crystal & space group & measured & theory & cell volume per atom [Å³ per atom] \\
\hline
La$_{3}$SbO$_{7}$ & Cmcm, orthorhombic & - & r2SCAN+rVV10 & 14.9 \\
rock-salt tin arsenide & - & - & r2SCAN meta-GGA & 23.8 \\
CaPtSb & Pnma & - & r2SCAN meta-GGA & 22.3 \\
Tb$_{5}$Se$_{6}$ & C2/m, monoclinic & - & r2SCAN+rVV10 & 25.6 \\
ferric sulfate & P2$_{1}$/c, monoclinic & volume 12.11 Å³/atom (diffraction) & r2SCAN+U & 12.3 \\
Cd$_{3}$Te$_{2}$Se & Imm2, orthorhombic & - & r2SCAN+rVV10 & 32.4 \\
Sr$_{8}$PbCu$_{7}$F$_{32}$ & Immm, orthorhombic & - & r2SCAN+U & 14.6 \\
Heusler Cu$_{2}$ZrAl & - & - & r2SCAN meta-GGA & 14.9 \\